compound  space group  case  method  result  expt.
D022 TiAl3  I4/mmm  -  DFT-PBE  cell length a 3.845 Å; lattice parameter c 8.613 Å; density ρ 3.360 g cm⁻³; mean nearest-neighbour distance 2.719 Å  a = 3.83, c = 8.57 Å (D022), density 3.4 g/cm³
Pt1 Se8 Sn3  P-3m1, #164  under biaxial strain of +1% in the (0001) plane  rev-vdW-DF2  cell length a 3.886 Å; lattice parameter c 22.77 Å; density ρ 6.596 g cm⁻³; mean nearest-neighbour distance 2.706 Å; minimum distance from Se to its nearest neighbors 2.561 Å; d_max from Se to its first coordination shell 2.760 Å  -
I1 P1 Pd8  P-4, #81  -  DFT-PBE  cell length a 5.304 Å; lattice parameter c 5.889 Å; density ρ 10.12 g cm⁻³; mean nearest-neighbour distance 2.409 Å; minimum distance from Pd to its nearest neighbors 2.357 Å; d_max from Pd to its first coordination shell 2.414 Å  -
As2 Ga8 P5 Sb1  R3m, #160  -  DFT-PBEsol  cell length a 3.942 Å; lattice parameter c 77.45 Å; density ρ 4.704 g cm⁻³; mean nearest-neighbour distance 2.382 Å  -
Al1 Ga1 P2  P3m1, #156  4 GPa  DFT-r2SCAN  cell length a 3.798 Å; lattice parameter c 12.52 Å; density ρ 3.370 g cm⁻³; mean nearest-neighbour distance 2.330 Å; minimum distance from Al to its nearest neighbors 2.330 Å; d_max from Al to its first coordination shell 2.343 Å  -
In2Ga2SeSTe2  -  sheet  DFT-PBE  cell length a 4.063 Å; unit-cell edge length b 7.035 Å; mean nearest-neighbour distance 2.632 Å; thickness between the outermost atoms 5.236 Å  -
Mo2S2SeTe  P3m1  -3% biaxial strain in the (0001) plane  rev-vdW-DF2  cell length a 3.195 Å; lattice parameter c 13.19 Å; density ρ 6.588 g cm⁻³; mean nearest-neighbour distance 2.475 Å; minimum distance from Se to its nearest neighbors 2.524 Å; d_max from Se to its first coordination shell 2.524 Å  -
Mo1 S4 Te4 W3  P3m1, #156  -  r2SCAN+D3(BJ)  cell length a 3.344 Å; lattice parameter c 26.27 Å; density ρ 8.395 g cm⁻³; mean nearest-neighbour distance 2.521 Å  -
Cd2 S1 Se1  R3m, #160  -  DFT-PBEsol  cell length a 4.212 Å; lattice parameter c 20.68 Å; density ρ 5.266 g cm⁻³; mean nearest-neighbour distance 2.553 Å; minimum distance from Cd to its nearest neighbors 2.524 Å; d_max from Cd to its first coordination shell 2.637 Å  -
Cl1 Cs1 I2 Pb1  Pmmm, #47  -  DFT-PBE  cell length a 4.703 Å; unit-cell edge length b 5.653 Å; lattice parameter c 8.585 Å; density ρ 4.579 g cm⁻³; mean nearest-neighbour distance 3.285 Å  -
Cu1 O1 Te1 V1  P4/nmm, #129  under biaxial strain of +0.5% in the (001) plane  DFT-PBEsol  cell length a 3.607 Å; lattice parameter c 9.384 Å; density ρ 7.021 g cm⁻³; mean nearest-neighbour distance 2.312 Å; minimum distance from Te to its nearest neighbors 2.653 Å; d_max from Te to its first coordination shell 2.653 Å  -
Cd3 Li1 O12 V4  R-3, #148  -  PBE+U  cell length a 10.74 Å; lattice parameter c 6.641 Å  -
MoGeC2  P63mc  at 6 GPa  DFT-PBE  cell length a 3.171 Å; lattice parameter c 11.31 Å; density ρ 6.494 g cm⁻³; mean nearest-neighbour distance 1.989 Å; ⟨d⟩ from the Ge site to its 4 NNs 1.973 Å  -
Nb1 O6 Sr2 Ti1  P4/mmm, #123  under biaxial strain of -1.5% in the (001) plane  DFT-PBE  cell length a 3.947 Å; lattice parameter c 8.081 Å; density ρ 5.435 g cm⁻³; mean nearest-neighbour distance 2.133 Å; minimum distance from Nb to its nearest neighbors 1.973 Å; d_max from Nb to its first coordination shell 2.028 Å  -
ilmenite CdSnO3  -  -  DFT-PBEsol  cell length a 5.493 Å; lattice parameter c 14.99 Å; density ρ 7.098 g cm⁻³; mean nearest-neighbour distance 2.095 Å; minimum distance from O to its nearest neighbors 2.061 Å; d_max from O to its first coordination shell 2.227 Å  a = 5.454, c = 14.968 Å (ilmenite); CdSnO3 (perovskite type, Pnma): density 7.615 g/cm³ (X-ray cell volume)
alpha-Na2IrO3  -  ε_[010] = +1.2%, uniaxial  DFT-PBEsol  cell length a 5.441 Å; unit-cell edge length b 9.550 Å; lattice parameter c 5.547 Å; density ρ 7.006 g cm⁻³; mean nearest-neighbour distance 2.115 Å; minimum distance from Ir to its nearest neighbors 2.032 Å  Na2IrO3 (monoclinic honeycomb, C2/m): a = 5.427, b = 9.395, c = 5.614 Å (single crystal, x-ray diffraction, on the paper's own axes)